DFT results

| Compound | Symmetry | Case | Theory | Remark | Result | expt. |
|---|---|---|---|---|---|---|
| Mn₂SiO₄ | No. 122 | - | r2SCAN+U | - | largest altermagnetic band splitting 0.29 eV; average AM spin splitting 0.026 eV; energy of the lowest non-altermagnetic order relative to the lowest altermagnetic order 17.2 meV per magnetic atom | - |
| Sr₂CoTcO₅ | No. 62 | - | r2SCAN+U | - | total magnetic moment per atom 0.00 μ_B/atom | - |
| Mn2IrAu2 | I4/mmm | - | r2SCAN | - | formation enthalpy -0.35 eV per atom | - |
| low clinoenstatite MgSiO₃ | - | - | r2SCAN0 | - | total magnetic moment per atom 0.00 μ_B/atom | - |
| Ti₃Ni₃GaSi₂ | No. 189 | pair: Ga Si | PET-OMATPES, in a cluster expansion on structures that the potential relaxed and DFT didn't | or higher | complete disordering temperature (MLIP-based cluster expansion) 4000 K | - |
| Ti₄RhCd | No. 123 | - | r2SCAN | - | B0 131 GPa | - |
| rock-salt AgBr | - | - | DD-r2SCANH with spin-orbit coupling | - | theoretical bandgap energy 2.57 eV | band gap 2.68 eV (NaCl structure, indirect, at low temperature) |
| Rb₂Ni₂(SeO₃)₃ | No. 160 | - | r2SCAN+U | - | total magnetic moment per atom 0.00 μ_B/atom | - |
| LaYAu2Si2 | P-6m2 | - | r2SCAN | - | ρ 8.56 g/cc; E_coh 4.97 eV per atom; electronic DOS g(EF) 0.452 per eV per atom | - |
| SbSI | Pnma | - | optB86b-vdW | - | volume 32.4 A^3/atom | volume 29.49 Å³/atom (diffraction) |
| FeS | No. 131 | - | r2SCAN | - | total magnetic moment per atom 0.00 μ_B/atom | - |
| RbEuV₂O₇ | No. 146 | - | the Hubbard-I limit (on PBEsol, with multiplets scaled to measurement) | - | Ln valence from DFT+Hubbard-I 3; valence-band-to-4f charge-transfer energy 3.51 eV | - |
| Rb3Hg2F7 | I4/mmm | - | r2SCAN | - | formation enthalpy -2.29 eV per atom | - |
| IrTeI | No. 12 | - | HSE06 | - | theoretical bandgap energy 1.37 eV | - |
| Ca₂WPN₅ | No. 26 | - | G0W0 with the Wannier-Mott model (from r2SCAN) | with the binding by the Wannier-Mott model | theoretical optical energy gap from BSE on top of G0W0 1.63 eV | - |
| Pt₂CrO₆ | No. 31 | - | r2SCAN+U, harmonic | - | lowest optical phonon frequency at Γ from r2SCAN+U (negative if imaginary) 53 cm⁻¹; highest Γ-point phonon frequency without LO-TO splitting (r2SCAN+U) 725 cm⁻¹; minimum phonon frequency over cell-doubling q-points calculated with r2SCAN+U (negative values indicate imaginary modes) 34 cm⁻¹; imaginary soft-mode frequency from r2SCAN with a Hubbard U correction (most negative value, 0 if none) 0 cm⁻¹; maximum phonon frequency (r2SCAN+U) 728 cm⁻¹; average phonon frequency (r2SCAN+U) 418 cm⁻¹ | - |
| βII-Li₂ZnSiO₄ | - | - | an optimally tuned hybrid (PBE-based) | - | tuned percentage of short-range HF exchange 34.6 %; Wannier function spread (tuning orbital) 0.94 Å² | - |
| CuNb₃S₆ | No. 36 | NM calculation | r2SCAN+rVV10 | - | formation enthalpy -1.17 eV per atom | - |
| BiOF | No. 57 | - | HSE06 | - | theoretical bandgap energy 4.36 eV | BiOF (P4/nmm): optical gap 3.67 eV (from a Tauc plot for an indirect gap, at an unstated temperature, by diffuse reflectance, on a powder) |
| V₅SnC₃ | No. 31 | - | PBE | - | formation enthalpy -0.42 eV per atom | - |
| Cs₃Ti₂Cl₉ | No. 194 | - | r2SCAN+rVV10 | - | volume 28.6 A^3/atom | volume 29.85 Å³/atom (diffraction) |
| AgCl | No. 221 | - | HSE06 | - | total magnetic moment per atom 0.00 μ_B/atom | - |
| CdSiN₂ | No. 33 | - | evGW0 | - | theoretical bandgap energy 3.16 eV | - |
| NaScTeSe | No. 156 | - | r2SCAN+rVV10 | - | theoretical minimum vertical gap between the valence and conduction bands 1.59 eV | - |